Simulation summary

Formula	Space group	Case	Functional	Remark	Result	expt.
KScZr2O6	P4/mmm	-	DFT (PBEsol)	-	ΔH_f -2.96 eV/atom	-
tetragonal PtNi3Al4	P4/mmm, No. 123	biaxially strained by +0.8% in the (001) plane	MACE-MPA-0 (machine-learned potential)	-	total energy per atom referenced to zero strain 0.478 meV per atom; mean in-plane normal stress in the tension-positive convention 0.749 GPa	-
Ti2NbTa2C5	R3m	-2% uniaxial strain along [0001]	DFT (PBEsol)	-	lattice parameter along the a axis 3.123 Å; unit cell dimension c 37.17 Å; density 9.688 g/cm³; nearest-neighbor distance averaged over all atoms 2.180 Å; min. Ti–1NN distance 2.162 Å; distance from titanium to the furthest atom in its first coordination sphere 2.174 Å	-
Ga3Al3N4As2	Pmm2	+2% uniaxial strain along [010]	r2SCAN meta-GGA	-	lattice parameter along the a axis 3.407 Å; unit cell dimension b 3.533 Å; unit cell dimension c 14.21 Å; density 4.816 g/cm³; nearest-neighbor distance averaged over all atoms 2.034 Å; min. As–1NN distance 2.346 Å	-
monoclinic SnWS5	C2, No. 5	sheared by +4.5% between the [010] and [100] axes	DFT (PBE)	doubtful: the cells may differ in a second way, such as a distortion that only some of them made, so their differences needn't come from the stated change	calculated band-gap energy 0.64 eV	-
tetragonal RbCuScN2	P-4m2, No. 115	-	PET-OMat-S (machine-learned potential)	without LO-TO splitting	highest phonon wavenumber at q = 0 (without LO–TO splitting) 553 cm⁻¹	-
tetragonal ordered AlAs0.5Sb0.5	P-4m2, No. 115	-	DFT (PBEsol)	-	softest optical mode frequency at q = 0 (negative if unstable) 74.21 cm⁻¹	-
cubic CoAg2	Fm-3m, No. 225	-	EAM (force field)	-	second-order elastic constant C11 122.5 GPa; second-order elastic constant C12 93.18 GPa; second-order elastic constant C44 -1.18 GPa	-
trigonal In2AlAs2Sb	P3m1, No. 156	biaxially strained by -0.8% in the (0001) plane	r2SCAN meta-GGA	-	total energy per atom referenced to zero strain 1.375 meV per atom; mean in-plane normal stress in the tension-positive convention -0.956 GPa	-
monoclinic CuZnO2	Cm, No. 8	-	BLYP	doubtful: it includes the strain energy of another functional's geometry	ΔH_f -1.16 eV/atom	-
Si2GeO6	C222	+1% biaxial strain in the (100) plane	DFT (PBEsol)	-	distance from germanium to the furthest atom in its first coordination sphere 1.737 Å; lattice strain perpendicular to the (100) planes -0.980 %	-
trigonal Ga2BAl3N6	P31m, No. 157	-	revPBE	-	electron band mass 0.29 m_e	-
monoclinic TaWGe2Si2	C2, No. 5	-	DFT (PBE)	-	mean density of states in a window of roughly ±0.2 eV centred on E_F 0.389 states/eV per atom	-
monoclinic Sn2GeSi3P8	Pm, No. 6	-	SevenNet-l3i5 (machine-learned potential)	without LO-TO splitting	highest phonon wavenumber at q = 0 (without LO–TO splitting) 509 cm⁻¹	-
W3MoCrN5	P3m1	-	LAK	-	calculated band-gap energy 0.00 eV	-
monoclinic InGaS3	Cm, No. 8	biaxially strained by -0.75% in the (010) plane	DFT (PBEsol)	-	calculated minimum vertical band gap 1.370 eV	unstrained InGaS3 (P61): band gap = 2.73 eV (imaging spectroscopic ellipsometry)
Na4I3Cl	Pm-3m	-	PBE+D3	-	directional harmonic mean hole mass ⟨1/m_h*⟩⁻¹ 0.894 m_e	-
monoclinic BaBiO3	C2/m, No. 12	-	DFT (PBE)	-	mean atomic volume 17.5 Å³ per atom	volume = 16.42 Å³/atom (diffraction)
B11 TiAg	-	uniaxial strain ∥ [001]: +1.5%	DFT (PBEsol)	-	mean atomic volume 16.7 Å³ per atom	unstrained TiAg (P4/mmm): volume = 17.17 Å³/atom (diffraction)
cubic BaPt2	Fd-3m, No. 227	-	r2SCAN meta-GGA	-	mean density of states in a window of roughly ±0.2 eV centred on E_F 0.466 states/eV per atom; shear modulus (VRH average) 41.02 GPa; Young's modulus (Voigt–Reuss–Hill average) 109.8 GPa; second-order elastic constant C11 160.3 GPa; second-order elastic constant C12 89.09 GPa; second-order elastic constant C44 45.07 GPa	-
tetragonal Mn6ZnGeC2	P4/mmm, No. 123	uniaxial strain ∥ [001]: +1%	DFT-LDA	-	lattice parameter along the a axis 3.715 Å; unit cell dimension c 7.539 Å; density 7.845 g/cm³; nearest-neighbor distance averaged over all atoms 2.015 Å; min. Zn–1NN distance 2.627 Å; distance from zinc to the furthest atom in its first coordination sphere 2.701 Å	-
nitratine (NaNO3)	R-3c, No. 167	at 6 gigapascals	DFT-LDA	-	mean atomic volume 10.1 Å³ per atom	NaNO3 (R-3c) at ambient pressure: volume = 12.69 Å³/atom (diffraction)
ScTeCl	-	sheet, on the lattice of GaTeCl	DFT (PBE)	-	EA 5.16 eV	-
rhombohedral AgAl3	R-3m, No. 166	-	r2SCAN meta-GGA	doubtful	mean density of states in a window of roughly ±0.2 eV centred on E_F 0.343 states/eV per atom	-
rhombohedral La2GeI2	R-3m, No. 166	-	r²SCAN+D3(BJ)	-	lattice parameter along the a axis 4.471 Å; unit cell dimension c 32.54 Å; density 5.343 g/cm³; nearest-neighbor distance averaged over all atoms 3.167 Å	a = 4.465, c = 32.591 Å (3-layer polytype, diffraction)
coesite (SiO2)	C2/c	-4.5% biaxial strain in the (001) plane	non-SCC DFTB (tight binding)	-	softest optical mode frequency at q = 0 (negative if unstable) 93.27 cm⁻¹	-
trigonal HfZrBr3Cl3	P31m, No. 157	at 2 gigapascals	DFT-LDA	-	calculated band-gap energy 0.00 eV	-
trigonal LaAlO3	P-3m1, No. 164	-	DFT (PBEsol)	-	ΔH_f -2.79 eV/atom	La2Al2O6 (R-3c): formation enthalpy = -3588 kJ/mol, or -3.7185 eV/atom (298 K)
AsAl2BN4	Cm	at 6 GPa	r2SCAN meta-GGA	-	lattice parameter along the a axis 10.89 Å; unit cell dimension b 2.816 Å; unit cell dimension c 4.857 Å; density 4.381 g/cm³; nearest-neighbor distance averaged over all atoms 1.752 Å	-
monoclinic Ta2NbMoC4	Cm, No. 8	biaxially strained by +1.6% in the (001) plane	DFT (PBE)	-	mean atomic volume 11.3 Å³ per atom	-
PtIrGe	F-43m	-	PET-OMat-S (machine-learned potential)	-	ΔH_f -0.27 eV/atom	-
GaAl2N3	Cm	Cm order with 44% unlike pairs	PBE0@PBE	-	calculated band-gap energy 5.12 eV	GaAl2N3 (alloy, P63mc): band gap = 4.87 eV (film, optical transmittance and reflectance)